Relaxed structures from a DFT study of K on Y's site in Y3Al5O12 (Ia-3d)

They can include metastable forms and reference structures, such as a clean host or a free molecule. Learned potentials proposed many of the starting structures, and made any amorphous part.

A periodic cell (Al20KO48Y11, charge +2, net moment 2 μB), relaxed in HSE06 with forces of up to 0.41 eV/Å left:
80
Lattice="6.0052 6.0052 -6.0052 6.0052 6.0052 6.0052 6.0052 -6.0052 -6.0052" pbc="T T T"
O 11.403 0.557 -10.329
Al 8.956 -3.011 -8.953
Al 9.021 2.974 -9.013
Al 10.449 -0.132 -8.906
O 13.179 2.653 -8.667
O 9.384 1.178 -8.407
Al 11.969 3.048 -7.498
O 8.42 3.347 -7.243
O 7.807 -0.394 -6.648
O 11.425 1.767 -6.408
O 6.567 -4.191 -6.313
O 12.578 4.219 -6.329
Al 6.066 0.004 -6.054
Y 9.013 1.459 -6.077
Y 14.964 4.502 -6.058
Al 9.011 -1.516 -6.016
Al 8.969 4.489 -6.012
Al 11.997 5.998 -5.985
O 6.698 1.765 -5.677
O 7.692 5.578 -5.535
O 10.217 -0.381 -5.402
O 13.795 6.372 -5.399
Al 5.293 2.435 -4.894
O 8.365 -2.582 -4.798
O 14.419 2.657 -4.784
O 9.647 3.294 -4.821
Y 6.025 -2.874 -4.484
Y 12.064 2.962 -4.511
O 6.313 -0.58 -4.218
O 12.356 0.602 -4.231
O 11.627 5.421 -4.209
O 9.453 7.355 -3.724
O 8.598 1.15 -3.629
O 15.324 4.742 -3.577
O 13.251 8.389 -3.399
O 4.819 2.398 -3.253
O 8.707 4.361 -3.199
Y 10.531 -0.133 -3.087
Al 10.566 6.236 -3.084
Al 8.978 -2.975 -3.022
Al 7.469 -0.057 -2.991
Y 13.507 5.982 -3.028
K 7.394 6.285 -2.961
Y 4.476 -0.033 -2.87
Al 9.186 2.622 -2.914
O 4.74 -2.374 -2.627
O 10.868 2.318 -2.602
O 13.193 3.598 -2.623
O 8.67 -1.182 -2.387
O 2.61 1.202 -2.403
O 9.57 4.896 -2.283
O 6.373 0.58 -1.769
O 11.67 6.668 -1.804
O 5.555 5.243 -1.739
Al 12.016 3.028 -1.456
Y 12.102 9.045 -1.547
Y 5.916 2.98 -1.431
O 8.419 2.64 -1.253
O 9.527 8.621 -1.268
O 3.574 3.312 -1.183
O 4.186 -0.369 -0.569
O 10.227 0.357 -0.572
O 11.342 4.288 -0.374
O 7.81 6.295 -0.447
Al 9.002 1.487 0.017
Al 6.005 5.969 -0.013
Al 8.909 7.545 -0.048
Y 2.921 1.481 0.054
Y 8.945 4.498 0.106
O 11.241 10.035 0.326
O 5.409 1.788 0.352
O 6.625 4.173 0.384
O 10.363 6.778 0.655
O 9.625 2.618 1.212
Al 6.004 2.975 1.506
O 8.654 4.812 2.352
O 4.818 3.621 2.638
Al 7.498 6.014 2.966
O 6.349 5.376 4.164
Al 6.003 5.96 5.905

A periodic cell (Al20KO48Y11, charge +1, net moment 1 μB), relaxed in HSE06 with forces of up to 0.32 eV/Å left:
80
Lattice="6.0052 6.0052 -6.0052 6.0052 6.0052 6.0052 6.0052 -6.0052 -6.0052" pbc="T T T"
O 11.436 0.626 -10.338
Al 8.967 -2.995 -8.954
Al 10.523 -0.067 -9.022
O 13.176 2.639 -8.661
O 9.383 1.182 -8.409
Al 11.966 3.044 -7.5
O 8.42 3.341 -7.244
O 7.81 -0.404 -6.636
O 6.588 -4.188 -6.36
O 11.417 1.772 -6.398
O 12.581 4.215 -6.333
Y 9.023 1.449 -6.091
Y 14.977 4.512 -6.06
Al 9.012 -1.528 -6.006
Al 6.071 -0.014 -6.036
Al 8.97 4.484 -6.016
Al 12.007 6.001 -5.988
Al 17.97 6.011 -5.996
O 6.694 1.763 -5.669
O 7.708 5.577 -5.55
O 10.209 -0.385 -5.388
O 13.805 6.373 -5.403
Al 5.282 2.419 -4.888
O 8.356 -2.605 -4.802
O 14.417 2.663 -4.783
O 9.648 3.284 -4.828
Y 5.966 -3.027 -4.484
Y 12.067 2.962 -4.511
O 6.301 -0.588 -4.216
O 12.346 0.608 -4.212
O 11.642 5.428 -4.21
O 9.471 7.357 -3.724
O 8.597 1.147 -3.629
O 15.345 4.75 -3.578
O 13.237 8.389 -3.387
O 4.82 2.388 -3.247
O 8.765 4.372 -3.206
Al 10.59 6.248 -3.08
Al 8.966 -2.979 -3.029
Al 7.464 -0.067 -3.004
Y 10.531 -0.128 -3.041
Y 13.544 5.985 -3.024
K 7.413 6.253 -2.953
Al 15.014 8.97 -3.014
Y 4.479 -0.045 -2.872
Al 9.179 2.619 -2.918
O 4.729 -2.388 -2.625
O 10.868 2.35 -2.616
O 13.201 3.615 -2.626
O 8.655 -1.2 -2.404
O 2.616 1.208 -2.407
O 9.604 4.907 -2.273
O 6.378 0.569 -1.769
O 11.687 6.658 -1.792
O 5.526 5.259 -1.733
Al 12.019 3.045 -1.463
Y 12.11 9.068 -1.534
Y 5.903 3.01 -1.431
O 8.411 2.652 -1.264
O 9.522 8.615 -1.269
O 3.574 3.304 -1.18
O 10.192 0.355 -0.686
O 4.198 -0.381 -0.57
O 11.346 4.272 -0.354
O 7.793 6.305 -0.43
Y 2.914 1.471 0.049
Al 9.017 1.482 0
Al 5.986 5.965 -0.016
Al 8.899 7.548 -0.045
Y 8.941 4.502 0.106
O 5.415 1.791 0.348
O 11.221 10.018 0.34
O 6.62 4.178 0.392
O 10.35 6.771 0.658
O 9.562 2.654 1.193
Al 6 2.975 1.511
O 8.641 4.816 2.371
O 4.82 3.625 2.647
Al 7.486 6.018 2.993
O 6.348 5.374 4.194

A periodic cell (Al20KO48Y11, charge -1, net moment 1 μB), relaxed in DD-RSH-CAM with forces of up to 0.12 eV/Å left:
80
Lattice="6.0052 6.0052 -6.0052 6.0052 6.0052 6.0052 6.0052 -6.0052 -6.0052" pbc="T T T"
O 11.502 0.655 -10.31
Al 10.54 0.001 -9.01
O 13.244 2.587 -8.658
O 9.371 1.212 -8.43
Al 12.013 3.031 -7.513
O 8.416 3.343 -7.228
O 7.824 -0.37 -6.59
O 6.593 -4.211 -6.41
O 11.419 1.805 -6.387
O 12.601 4.224 -6.359
Al 9.03 -1.511 -6.003
Al 6.028 -0.015 -5.992
Y 9.023 1.495 -6.01
Al 9.005 4.5 -6.037
Y 15.024 4.518 -5.987
Al 18.005 6.004 -5.996
O 6.597 1.782 -5.666
O 7.789 5.652 -5.591
O 10.212 -0.369 -5.367
O 13.808 6.375 -5.412
O 8.45 -2.673 -4.808
O 14.424 2.661 -4.788
O 9.603 3.378 -4.813
Y 5.988 -3.071 -4.5
Al 6.004 2.97 -4.507
Y 12.017 2.985 -4.515
O 6.385 -0.567 -4.206
O 12.35 0.608 -4.195
O 11.678 5.401 -4.218
O 8.667 1.207 -3.616
O 15.376 4.799 -3.603
O 9.572 7.249 -3.623
O 4.769 2.403 -3.379
O 7.216 3.423 -3.363
O 13.208 8.411 -3.366
Al 8.958 -2.879 -2.972
Y 4.508 -0.011 -3.022
Al 7.51 0.037 -3.004
Y 10.514 0.047 -2.996
Al 8.994 3.001 -3.002
Al 15.01 3.018 -3.018
K 7.512 6.01 -3.002
Y 13.551 6.013 -3.01
Al 10.595 5.863 -2.941
O 10.813 2.387 -2.652
O 4.782 -2.413 -2.644
O 13.208 3.606 -2.648
O 8.666 -1.15 -2.402
O 2.623 1.205 -2.435
O 9.509 4.697 -2.344
O 6.364 0.587 -1.794
O 11.685 6.567 -1.786
O 5.498 5.348 -1.709
Al 12 3.014 -1.511
Y 6.001 3.053 -1.522
Y 12.014 9.008 -1.5
O 8.415 2.624 -1.203
O 3.556 3.353 -1.232
O 9.57 8.647 -1.207
O 4.221 -0.369 -0.612
O 10.206 0.364 -0.622
O 7.787 6.362 -0.416
O 11.454 4.203 -0.337
Y 2.94 1.483 -0.12
Al 6.002 0.004 -0.011
Al 9.015 1.505 0.005
Y 8.995 4.514 -0.031
Al 6.003 5.991 -0.013
Al 9.003 7.508 0.026
O 5.387 1.777 0.368
O 6.584 4.189 0.385
O 11.413 10.2 0.368
O 10.24 6.374 0.584
O 9.569 2.665 1.205
Al 5.994 2.977 1.497
O 8.64 4.797 2.423
O 4.765 3.52 2.641
Al 9.005 3.001 2.994
Al 7.489 5.992 2.991
O 6.337 5.378 4.178

A periodic cell (Al20KO48Y11, charge -2), relaxed in DD-RSH-CAM:
80
Lattice="6.0052 6.0052 -6.0052 6.0052 6.0052 6.0052 6.0052 -6.0052 -6.0052" pbc="T T T"
O 11.487 0.654 -10.31
Al 9.001 -3.004 -9.002
Al 10.524 -0.001 -9.011
O 13.232 2.591 -8.65
O 9.357 1.213 -8.431
Al 12.015 3.034 -7.508
O 8.418 3.342 -7.228
O 7.817 -0.364 -6.606
O 6.595 -4.203 -6.385
O 11.417 1.81 -6.38
O 12.604 4.221 -6.348
Al 6.003 -5.997 -5.999
Al 9.021 -1.506 -6.017
Al 6.015 -0.01 -6.007
Y 9.018 1.496 -6.006
Al 9.006 4.502 -6.04
Y 15.022 4.509 -6.01
O 6.599 1.782 -5.669
O 7.789 5.643 -5.597
O 10.205 -0.362 -5.386
O 13.821 6.367 -5.41
O 8.422 -2.627 -4.808
O 14.423 2.662 -4.789
O 9.604 3.374 -4.817
Y 6.002 -3.058 -4.488
Al 6.01 2.97 -4.509
Y 12.003 3 -4.504
O 6.379 -0.566 -4.212
O 12.348 0.606 -4.196
O 11.664 5.426 -4.219
O 9.534 7.304 -3.66
O 8.673 1.19 -3.613
O 15.363 4.79 -3.585
O 4.777 2.407 -3.376
O 7.227 3.413 -3.367
O 13.205 8.409 -3.368
Y 4.506 -0.001 -3.006
Al 7.524 -0.001 -3.005
Y 10.509 -0.001 -3.006
Al 9.013 3.011 -2.996
K 7.508 6.004 -3.006
Al 10.497 6.004 -3.005
Y 13.514 6.005 -3.006
O 4.777 -2.409 -2.635
O 10.817 2.38 -2.645
O 13.205 3.6 -2.644
O 8.673 -1.191 -2.398
O 2.632 1.206 -2.44
O 9.534 4.705 -2.351
O 6.378 0.565 -1.799
O 11.664 6.583 -1.791
O 5.482 5.35 -1.706
Al 12.001 3.01 -1.501
Y 6.003 3.056 -1.522
Y 12.003 9.008 -1.509
O 8.422 2.625 -1.203
O 3.56 3.332 -1.208
O 9.605 8.635 -1.194
O 4.234 -0.371 -0.597
O 10.206 0.36 -0.625
O 7.789 6.365 -0.414
O 11.456 4.206 -0.333
Y 9.013 4.521 -0.057
Al 6.015 0.009 -0.004
Al 9.021 1.504 0.006
Al 6.003 5.995 -0.012
Al 9.006 7.507 0.029
Y 3.008 1.482 0.052
O 5.451 1.797 0.328
O 6.595 4.201 0.374
O 11.417 10.198 0.369
O 10.24 6.375 0.592
O 9.565 2.671 1.202
Al 5.995 2.993 1.495
O 8.638 4.798 2.434
O 4.811 3.624 2.639
Al 3.007 2.993 2.99
Al 9.001 3.002 2.99
Al 7.492 6.004 3
O 6.342 5.397 4.189

A periodic cell (Al20KO48Y11, charge -1, net moment 1 μB), relaxed in DD-RSH-CAM with forces of up to 0.18 eV/Å left:
80
Lattice="6.0052 6.0052 -6.0052 6.0052 6.0052 6.0052 6.0052 -6.0052 -6.0052" pbc="T T T"
O 11.516 0.662 -10.315
Al 10.432 0.062 -9.148
O 13.234 2.587 -8.653
O 9.338 1.218 -8.447
Al 12.019 3.031 -7.505
O 8.419 3.346 -7.224
O 7.813 -0.358 -6.601
O 6.599 -4.198 -6.384
O 11.452 1.799 -6.365
O 12.601 4.225 -6.347
Al 9.023 -1.501 -6.03
Al 6.01 -0.004 -6.006
Y 9.01 1.508 -6.002
Al 9.009 4.505 -6.035
Y 15.006 4.498 -6.025
Al 12.015 5.996 -5.991
O 6.6 1.785 -5.666
O 7.798 5.65 -5.579
O 10.25 -0.357 -5.486
O 13.817 6.364 -5.402
O 8.432 -2.615 -4.819
O 14.424 2.653 -4.786
O 9.606 3.377 -4.811
Y 6.021 -3.026 -4.492
Al 6.013 2.974 -4.507
Y 11.999 3.022 -4.492
O 6.373 -0.574 -4.209
O 12.352 0.603 -4.155
O 11.649 5.411 -4.208
O 9.511 7.3 -3.656
O 8.679 1.178 -3.628
O 15.35 4.795 -3.609
O 4.789 2.396 -3.373
O 7.226 3.425 -3.354
O 13.195 8.427 -3.369
Y 4.502 -0.014 -3.009
Al 7.526 -0.008 -3.016
Y 10.504 0.011 -2.954
Al 3.006 2.996 -3
Al 9.02 3.016 -3.003
K 7.5 6.007 -2.993
Al 10.48 6.007 -3
Y 13.475 6.003 -2.994
O 4.774 -2.417 -2.631
O 10.814 2.384 -2.638
O 13.216 3.6 -2.634
O 8.67 -1.188 -2.394
O 2.643 1.213 -2.413
O 9.511 4.71 -2.347
O 6.388 0.576 -1.797
O 5.45 5.378 -1.767
O 11.65 6.587 -1.791
Y 6.066 2.894 -1.519
Al 12.002 3.014 -1.497
Y 11.997 9.011 -1.506
O 8.421 2.603 -1.207
O 3.62 3.373 -1.226
O 9.599 8.628 -1.198
O 4.24 -0.373 -0.596
O 10.207 0.356 -0.616
O 7.777 6.358 -0.414
O 11.45 4.212 -0.335
Y 9.026 4.512 -0.064
Al 0.016 0.006 -0.002
Y 3.009 1.483 0.05
Al 9.019 1.496 0.013
Al 9.007 7.502 0.03
Al 6.055 6.037 0.121
O 5.452 1.777 0.349
O 6.567 4.203 0.333
O 11.419 10.207 0.381
O 10.233 6.367 0.592
O 9.566 2.668 1.204
Al 5.984 3.007 1.493
O 8.63 4.805 2.438
O 4.803 3.645 2.635
Al 3.007 2.995 2.989
Al 8.985 3.018 2.99
Al 7.503 6.009 3.039
O 6.347 5.398 4.21

A periodic cell (Al20KO48Y11, net moment 2 μB), relaxed in DD-RSH-CAM:
80
Lattice="6.0052 6.0052 -6.0052 6.0052 6.0052 6.0052 6.0052 -6.0052 -6.0052" pbc="T T T"
O 11.463 0.634 -10.255
Al 10.446 -0.061 -8.871
O 13.245 2.58 -8.669
O 9.356 1.211 -8.405
Al 12.017 3.029 -7.512
O 8.418 3.355 -7.231
O 7.819 -0.361 -6.596
O 6.572 -4.209 -6.363
O 11.422 1.8 -6.395
O 12.603 4.225 -6.361
Al 9.026 -1.499 -6.008
Al 6.024 0.007 -6.009
Y 9.008 1.511 -5.994
Al 9.004 4.506 -6.035
Y 15.016 4.512 -5.989
O 6.595 1.783 -5.667
O 7.775 5.663 -5.588
O 10.212 -0.361 -5.374
O 13.808 6.374 -5.412
O 8.444 -2.648 -4.802
O 14.426 2.661 -4.789
O 9.599 3.389 -4.806
Y 6.054 -2.894 -4.503
Al 6.009 2.974 -4.507
Y 12.012 2.988 -4.517
O 6.393 -0.577 -4.207
O 12.356 0.609 -4.213
O 11.666 5.399 -4.217
O 8.665 1.207 -3.615
O 15.357 4.796 -3.587
O 9.558 7.25 -3.64
O 4.769 2.414 -3.377
O 7.221 3.426 -3.36
O 13.219 8.411 -3.375
Al 3.012 -2.997 -3.008
Al 8.97 -2.877 -2.962
Y 4.506 0.012 -3.019
Al 7.513 0.043 -2.993
Y 10.51 0.038 -3.045
Al 8.998 3.002 -2.999
Al 14.998 3.003 -3.014
K 7.508 6.003 -3.004
Y 13.514 6.019 -3.02
Al 10.576 5.866 -2.946
O 4.796 -2.398 -2.647
O 10.808 2.368 -2.645
O 13.201 3.59 -2.646
O 8.672 -1.142 -2.386
O 2.618 1.2 -2.429
O 9.493 4.702 -2.343
O 6.361 0.597 -1.794
O 11.67 6.586 -1.797
O 5.524 5.341 -1.703
Y 6.023 3.028 -1.517
Al 11.995 3.002 -1.508
Y 12.011 8.987 -1.513
O 8.425 2.616 -1.191
O 3.558 3.361 -1.229
O 9.574 8.648 -1.207
O 4.216 -0.359 -0.608
O 10.25 0.364 -0.531
O 11.457 4.228 -0.362
O 7.795 6.358 -0.427
Y 2.956 1.496 -0.112
Al 6 0.002 -0.01
Al 9.02 1.505 0.018
Y 8.994 4.516 -0.03
Al 6.018 5.997 -0.003
Al 9.007 7.506 0.025
O 5.383 1.776 0.371
O 6.59 4.189 0.383
O 11.447 10.211 0.356
O 10.247 6.376 0.584
O 9.633 2.627 1.224
Al 5.997 2.98 1.495
O 8.655 4.793 2.402
O 4.766 3.529 2.636
Al 7.503 5.992 2.956
O 6.343 5.385 4.14
Al 6.046 5.961 5.875

A periodic cell (Al20KO48Y11, charge +2, net moment 2 μB), relaxed in HSE06 with forces of up to 0.23 eV/Å left:
80
Lattice="6.0052 6.0052 -6.0052 6.0052 6.0052 6.0052 6.0052 -6.0052 -6.0052" pbc="T T T"
O 11.389 0.556 -10.345
Al 8.954 -3.021 -8.954
Al 9.021 2.964 -9.017
Al 10.444 -0.14 -8.918
O 13.172 2.668 -8.674
O 9.383 1.172 -8.412
Al 11.963 3.048 -7.499
O 8.421 3.348 -7.246
O 7.807 -0.402 -6.651
O 11.433 1.759 -6.416
O 6.571 -4.19 -6.317
O 12.569 4.216 -6.324
Al 6.075 0.005 -6.052
Y 9.019 1.459 -6.084
Al 9.012 -1.52 -6.017
Al 8.965 4.472 -5.99
Y 14.972 4.5 -6.049
Al 11.996 5.995 -5.98
O 6.706 1.761 -5.667
O 7.684 5.572 -5.527
O 10.22 -0.386 -5.407
O 13.795 6.372 -5.407
Al 5.286 2.411 -4.895
O 8.363 -2.578 -4.796
O 14.415 2.647 -4.783
O 9.615 3.266 -4.803
Y 6.018 -2.873 -4.487
Y 12.056 2.954 -4.512
O 6.306 -0.579 -4.212
O 12.354 0.598 -4.235
O 11.621 5.427 -4.198
O 9.444 7.364 -3.726
O 8.601 1.134 -3.633
O 15.319 4.731 -3.583
O 13.257 8.39 -3.4
O 4.816 2.379 -3.251
Y 10.527 -0.136 -3.088
O 8.769 4.436 -3.118
Al 10.591 6.291 -3.084
Al 8.972 -2.97 -3.019
Al 7.468 -0.06 -2.988
Al 9.186 2.637 -2.978
Y 13.515 5.982 -3.032
K 7.376 6.304 -2.98
Y 4.475 -0.042 -2.855
O 4.734 -2.38 -2.631
O 10.864 2.332 -2.606
O 13.193 3.598 -2.625
O 8.67 -1.182 -2.379
O 2.61 1.194 -2.395
O 9.605 4.954 -2.232
O 6.373 0.574 -1.762
O 11.691 6.692 -1.799
O 5.551 5.235 -1.749
Al 12.015 3.031 -1.459
Y 12.117 9.055 -1.537
Y 5.916 2.972 -1.432
O 8.418 2.645 -1.284
O 9.505 8.615 -1.275
O 3.568 3.304 -1.181
O 4.182 -0.38 -0.554
O 10.233 0.356 -0.569
O 7.814 6.282 -0.458
O 11.354 4.291 -0.373
Al 8.901 7.54 -0.053
Al 8.995 1.489 -0.007
Al 6.005 5.966 -0.025
Y 2.926 1.478 0.058
Y 8.944 4.489 0.116
O 11.216 10.002 0.321
O 5.406 1.786 0.361
O 6.624 4.17 0.38
O 10.361 6.776 0.649
O 9.623 2.613 1.198
Al 6.008 2.978 1.511
O 8.655 4.81 2.355
O 4.825 3.621 2.647
Al 7.498 6.014 2.962
O 6.35 5.383 4.163
Al 6.014 5.995 5.891

A periodic cell (Al20KO48Y11, net moment 2 μB), relaxed in HSE06 with forces of up to 0.17 eV/Å left:
80
Lattice="6.0052 6.0052 -6.0052 6.0052 6.0052 6.0052 6.0052 -6.0052 -6.0052" pbc="T T T"
O 11.455 0.658 -10.279
Al 9.022 3.001 -9.007
Al 10.461 -0.052 -8.896
O 13.248 2.553 -8.662
O 9.363 1.211 -8.392
Al 12.018 3.019 -7.508
O 8.405 3.354 -7.229
O 7.818 -0.369 -6.612
O 6.587 -4.209 -6.372
O 11.407 1.793 -6.389
O 12.618 4.22 -6.361
Al 9.031 -1.503 -6.012
Al 6.026 0.007 -6.008
Y 9.013 1.504 -5.998
Al 9.008 4.5 -6.03
Y 15.01 4.502 -5.988
O 6.614 1.782 -5.663
O 7.777 5.656 -5.563
O 10.221 -0.369 -5.365
O 13.807 6.373 -5.4
O 8.431 -2.645 -4.801
O 14.413 2.654 -4.787
O 9.616 3.384 -4.8
Y 6.059 -2.921 -4.499
Al 6.01 2.976 -4.508
Y 12.017 2.989 -4.512
O 6.395 -0.592 -4.211
O 12.357 0.62 -4.209
O 11.668 5.389 -4.221
O 9.569 7.273 -3.661
O 8.664 1.206 -3.628
O 15.369 4.79 -3.605
O 4.77 2.398 -3.382
O 7.222 3.448 -3.36
O 13.228 8.396 -3.375
Al 8.973 -2.897 -2.967
Y 4.505 0.007 -3.014
Al 7.513 0.037 -2.993
Y 10.511 0.04 -3.038
Al 8.998 3.002 -3.001
Al 15.001 2.999 -3.013
Al 10.566 5.892 -2.96
K 7.516 6.011 -3.005
Y 13.523 6.009 -3.014
O 4.797 -2.389 -2.641
O 10.803 2.36 -2.642
O 13.209 3.608 -2.642
O 8.674 -1.15 -2.376
O 2.619 1.198 -2.416
O 9.493 4.71 -2.335
O 6.363 0.607 -1.792
O 11.669 6.6 -1.798
O 5.529 5.329 -1.71
Y 6.018 3.019 -1.519
Al 11.996 3.005 -1.51
Y 12.016 8.978 -1.507
O 8.413 2.623 -1.191
O 3.58 3.354 -1.23
O 9.596 8.639 -1.209
O 4.219 -0.364 -0.617
O 10.246 0.36 -0.561
O 11.446 4.228 -0.358
O 7.799 6.352 -0.443
Y 2.956 1.496 -0.095
Al 6.004 -0.005 -0.011
Al 9.018 1.501 0.014
Y 9.005 4.512 -0.016
Al 6.019 5.996 -0.004
Al 9.01 7.503 0.026
O 5.369 1.766 0.378
O 6.606 4.188 0.379
O 11.428 10.217 0.36
O 10.251 6.375 0.6
O 9.66 2.605 1.231
Al 6.007 2.974 1.493
O 8.654 4.783 2.391
O 4.769 3.531 2.631
Al 7.503 5.987 2.961
O 6.345 5.362 4.148
Al 6.044 5.966 5.894

A periodic cell (Al20KO48Y11, charge +1, net moment 3 μB), relaxed in HSE06 with forces of up to 0.12 eV/Å left:
80
Lattice="6.0052 6.0052 -6.0052 6.0052 6.0052 6.0052 6.0052 -6.0052 -6.0052" pbc="T T T"
O 11.454 0.666 -10.273
Al 9.022 3 -9.007
Al 10.46 -0.06 -8.899
O 13.254 2.567 -8.667
O 9.367 1.206 -8.383
Al 12.017 3.023 -7.515
O 8.409 3.363 -7.227
O 7.814 -0.364 -6.616
O 6.596 -4.216 -6.359
O 11.417 1.782 -6.41
O 12.624 4.222 -6.369
Al 9.024 -1.496 -6.002
Y 9.021 1.516 -6.041
Al 9.013 4.498 -6.013
Y 15.001 4.516 -5.986
Al 12.001 5.992 -5.998
O 6.603 1.767 -5.687
O 7.763 5.633 -5.531
O 10.201 -0.339 -5.354
O 13.803 6.383 -5.41
O 8.423 -2.64 -4.8
O 14.422 2.658 -4.789
O 9.653 3.374 -4.796
Al 5.921 2.912 -4.565
Y 6.049 -2.902 -4.5
Y 12.047 2.98 -4.532
O 6.383 -0.577 -4.206
O 12.355 0.616 -4.213
O 11.673 5.378 -4.22
O 9.571 7.278 -3.674
O 8.549 1.313 -3.6
O 15.363 4.788 -3.606
O 4.781 2.401 -3.352
O 7.293 3.294 -3.445
O 13.227 8.401 -3.366
Al 8.975 -2.877 -2.976
Y 4.49 -0.013 -3.001
Al 7.472 0.039 -2.971
Y 10.53 0.025 -3.022
Al 9.141 3.034 -2.963
Al 14.996 3.001 -3.006
Al 10.574 5.903 -2.97
Y 13.517 6.012 -3.018
K 7.515 6.053 -2.983
O 4.79 -2.383 -2.64
O 10.832 2.341 -2.636
O 13.217 3.601 -2.64
O 8.671 -1.112 -2.398
O 2.618 1.199 -2.413
O 9.485 4.728 -2.35
O 6.342 0.627 -1.767
O 11.665 6.606 -1.803
O 5.557 5.289 -1.744
Y 5.981 2.991 -1.455
Al 12.02 3.003 -1.497
Y 12.017 8.987 -1.52
O 8.432 2.64 -1.205
O 3.586 3.358 -1.219
O 9.589 8.659 -1.218
O 4.212 -0.361 -0.603
O 10.247 0.364 -0.568
O 11.435 4.224 -0.367
O 7.795 6.357 -0.447
Y 2.942 1.492 -0.087
Al 9.019 1.507 0.011
Y 8.997 4.524 -0.006
Al 6.021 5.996 -0.006
Al 12.02 6 -0.015
Al 9.008 7.51 0.012
O 5.361 1.773 0.402
O 6.593 4.19 0.383
O 11.421 10.215 0.377
O 10.248 6.389 0.603
O 9.662 2.604 1.233
Al 6.005 2.988 1.512
O 8.647 4.78 2.385
O 4.772 3.569 2.639
Al 7.505 5.991 2.959
O 6.342 5.372 4.15
Al 6.038 5.972 5.901

A periodic cell (Al20KO48Y11, charge +2, net moment 2 μB), relaxed in DD-RSH-CAM with forces of up to 0.21 eV/Å left:
80
Lattice="6.0052 6.0052 -6.0052 6.0052 6.0052 6.0052 6.0052 -6.0052 -6.0052" pbc="T T T"
O 11.404 0.527 -10.315
Al 9.026 2.957 -9.017
Al 10.438 -0.147 -8.887
O 13.159 2.682 -8.685
O 9.382 1.168 -8.413
Al 11.962 3.048 -7.501
O 8.432 3.346 -7.248
O 7.812 -0.402 -6.641
O 11.451 1.758 -6.418
O 6.555 -4.18 -6.317
O 12.55 4.216 -6.329
Al 6.083 0.012 -6.063
Y 9.022 1.464 -6.072
Y 14.978 4.494 -6.068
Al 9.009 -1.523 -6.018
Al 8.965 4.469 -5.991
Al 12.003 5.997 -5.981
O 6.695 1.752 -5.675
O 7.679 5.571 -5.551
O 10.213 -0.389 -5.415
O 13.809 6.367 -5.426
Al 5.278 2.393 -4.897
O 8.371 -2.579 -4.8
O 14.415 2.653 -4.789
O 9.595 3.266 -4.803
Y 6.022 -2.843 -4.491
Y 12.051 2.953 -4.52
O 6.308 -0.561 -4.209
O 12.347 0.585 -4.232
O 11.631 5.46 -4.204
O 9.445 7.368 -3.724
O 8.609 1.134 -3.609
O 15.324 4.729 -3.549
O 13.26 8.399 -3.402
O 4.812 2.382 -3.257
Y 10.524 -0.153 -3.094
O 8.785 4.447 -3.067
Al 10.603 6.312 -3.094
Al 8.959 -2.972 -3.019
Al 7.466 -0.05 -2.985
Al 9.197 2.632 -2.972
Al 14.949 2.983 -2.957
Y 13.519 5.978 -3.041
K 7.381 6.316 -2.952
Y 4.47 -0.041 -2.845
O 4.733 -2.389 -2.631
O 10.869 2.351 -2.615
O 13.191 3.586 -2.63
O 8.662 -1.184 -2.402
O 2.603 1.194 -2.414
O 9.629 4.971 -2.243
O 6.365 0.563 -1.762
O 11.698 6.689 -1.812
O 5.549 5.242 -1.73
Al 12.014 3.036 -1.466
Y 12.134 9.053 -1.534
Y 5.884 2.976 -1.422
O 8.454 2.641 -1.282
O 9.452 8.604 -1.284
O 3.56 3.3 -1.182
O 10.242 0.347 -0.572
O 4.175 -0.375 -0.543
O 11.376 4.298 -0.376
O 7.815 6.277 -0.426
Al 9.013 1.479 -0.014
Al 6.006 5.967 -0.014
Al 8.897 7.539 -0.045
Y 2.919 1.479 0.06
Y 8.928 4.472 0.126
O 11.203 9.966 0.303
O 5.418 1.786 0.365
O 6.617 4.163 0.382
O 10.365 6.797 0.634
O 9.611 2.605 1.2
Al 6.013 2.976 1.511
O 8.653 4.81 2.361
O 4.833 3.606 2.651
Al 7.496 6.014 2.954
O 6.354 5.393 4.156
Al 6.015 6.007 5.863
